Calculated properties

* CdI2-type HfS₂, ε_[11̄00] = +2%, uniaxial: LDA volume 21.0 Å³/atom
* hexagonal Sr₂AgCuAs₂ (space group P6̄m2, hexagonal): HSE06 volume 23.9 Å³/atom
* A15 Cr₃Pt, under 6 GPa pressure: r2SCAN volume 12.2 Å³/atom; vs lab value: Cr3Pt (Pm-3n) at ambient pressure: volume = 13.08 Å³/atom (diffraction)
* tetragonal CaAgZnSi₂ (space group I4̄m2, tetragonal), -1.5% (001) biaxial strain: OFR2 volume 17.7 Å³/atom